r2SCAN predicts that a (010) slab of Pd₅V (Cmmm) (11.4 Å slab) has an electronic DOS in a window of about ±0.2 eV centered on the Fermi energy of 0.955 states/eV per atom, an electron spin polarization in an energy window around E_F of 37.35 % and a maximum site-projected spin moment of 1.520 μB.
r2SCAN predicts that germanium substituting for silicon (next to 4 Ni) in NiVSi (P3m1) (1 of 12 replaced) has a unit-cell parameter a of 3.809 Å, a lattice parameter c of 9.747 Å, a mean distance between the dopant and its 4 nearest neighbours of 2.361 Å and a volume change per atom of 0.574 %.
LDA predicts that a (10-10) slab of In₃Pt₂ (P-3m1) (3.9 Å slab) has a calculated bandgap energy of 0.00 eV.
PBEsol gives FeRuLaSi₂ (I-4m2) a unit-cell parameter a of 4.104 Å, a lattice parameter c of 9.852 Å, a crystallographic density D_x of 7.044 g/cc, a mean nearest-neighbor separation of 2.501 Å and a shortest interatomic distance d_min of 2.324 Å.
PET-OMat-S (machine-learned potential) gives AuRhSr₂N (P4/mmm) a C44 of 20.79 GPa, a Poisson's ratio (Hill) of 0.283, a polycrystalline longitudinal sound velocity of 3.912 km s⁻¹, an isotropic aggregate V_S of 2.152 km s⁻¹ and an elastic-constant Debye temperature T_D of 253.4 K.
PBEsol predicts that a neutral lithium interstitial in PuO₂ (Fm-3m) (24-atom supercell) has a greatest distance moved by any host atom of 0.056 Å.
N12 gives PbScBa₆O₂ (Fm-3m) a bulk modulus of 30 GPa.
PBEsol predicts that Al₂CuO₄ (I4₁/amd) has a unit-cell parameter a of 5.712 Å and a lattice parameter c of 8.081 Å.
r2SCAN+rVV10 gives a (0001) slab of Co₃Hf₂Sc₂ (R-3m) (14.0 Å slab) a specific surface energy of 1.84 J/m².
r2SCAN+D3(BJ)-ATM gives InAl3BAs5 (R3m) an average volume per atom of 21.9 Å^3/atom.
LDA gives hexagonal RhB an electronic DOS in a window of about ±0.4 eV centered on the Fermi energy of 0.133 states/eV per atom.
HSE06 gives antimony substituting for selenium (site 2 of 2) in a sheet of Mo₄S₅Se₂Te (1 of 8 replaced) (remark: doubtful) a valence band maximum below the vacuum level of 5.54 eV.
PBEsol gives PdBaP (I4₁md) an electronic DOS in a window of about ±0.2 eV centered on the Fermi energy of 0.586 states/eV per atom.
PBEsol predicts that InAl2B2As5 (R3m) has a calculated energy separation between the highest filled and lowest empty states of 0.000 eV.
PBEsol predicts that a neutral native gallium interstitial in Ga₄NiPt₃La₂ (P-4m2) (30-atom supercell, referenced to the pure elements) has a formation enthalpy of 0.65 eV.
LAK predicts that GaAl₃Rh₄Li₈ (P-43m) has a formation energy from the elements of -0.49 eV per atom.
r2SCAN gives a (100) slab of AlNi₄Fe (C2/m) (11.4 Å slab) a net magnetic moment μ of 0.77 Bohr magnetons per atom.
rev-vdW-DF2 gives Bi substituting for V in MoVSe3Te (P3m1) (1 in 4) an electronic DOS in a window of about ±0.4 eV centered on the Fermi energy of 0.423 states/eV per atom, an electron spin polarization in an energy window around E_F of 10.75 %, a total magnetic moment per cell of 2.849 μB and a maximum site-projected spin moment of 0.988 μB.
OFR2 gives Sn₄CuCo (P4/mmm) an electronic DOS in a window of about ±0.2 eV centered on the Fermi energy of 0.430 states/eV per atom.
mBJ gives Zn₃MgCsP₃ (Pmm2) a directional harmonic mean hole mass ⟨1/m_h*⟩⁻¹ of 0.573 m₀.
r2SCAN gives Pu4Se3S (Pm-3m) a formation energy from the elements of -2.06 eV per atom.
r2SCAN predicts that the (010) surface of Ca5ZnO6 (C2/m) (14.9 Å film) has a specific surface energy of 1.54 J/m².
PET-OMat-S (machine-learned potential) gives Os₅CrV₆ (Immm) an average volume per atom of 13.6 Å^3/atom.
HSE06 predicts that a (100) slab of NbNaK₂Se₄ (I-42m) (12.0 Å slab) has an E_vac − E_CBM of 3.68 eV.
HISS predicts that a neutral S interstitial in Pb4SnS5 (C2/m) (30-atom cell) has a calculated widest gap in the density of states around E_F of 1.129 eV and a calculated energy separation between the highest filled and lowest empty states of 1.129 eV. In the lab, undoped Pb0.8Sn0.2S (alloy, Pnma) shows a band gap of 1.22 eV (295 K, diffuse reflectance).
HSEsol predicts that the (11-20) surface of MgPbSnSe3 (P3m1) (6.2 Å film) (remark: doubtful: it includes the strain energy of another functional's geometry) has a specific surface energy of 0.52 J/m².
r2SCAN+D4 predicts that CuF3 (C2/m) has a net magnetic moment μ of 0.50 Bohr magnetons per atom.
PBEsol predicts that a neutral selenium vacancy in Cd₄SeTe₃ (P-4m2) (32-atom supercell, referenced to the pure elements) has a formation enthalpy of 2.56 eV.
rVV10 predicts that carbon substituting for sulfur in 1T-VS₂ (1 of 18 replaced) has a ΔE_sub of 3.09 eV.
PBEsol gives lead substituting for indium in a sheet of InSbSe₃ (25% Pb-doped) (remark: doubtful) a work function of 5.21 eV.
HISS predicts that KAgF3 (Pnma) has an electronic DOS in a window of about ±0.4 eV centered on the Fermi energy of 0.217 states/eV per atom.
revPBE0 gives AgSrBaSb (F-43m) a median optical transition energy of 1.692 eV.